Computed values

[PBE0@PBE] vacancy-ordered double perovskite cesium hexaiodotellurate(IV), (111) facet, film thickness 20.1 Å: computed band-gap energy = 2.70 eV [expt.: bulk Cs2TeI6 (Fm-3m): optical gap = 1.59 eV (UV-vis reflectance)]
[HSE06] monoclinic ordered Bi2Se0.5Te2.5 [#10], free-standing 2D crystal, N = 2 layers: computed band-gap energy = 0.83 eV
[r2SCAN] orthorhombic Sc3AlGaN5 (scandium aluminum gallium nitride) [#63]: computed band-gap energy = 0.76 eV
[optB86b-vdW] Pd-Zn-Al compound PdZnAl, (110)-oriented film, thickness: approx. 8 Å: computed band-gap energy = 0.00 eV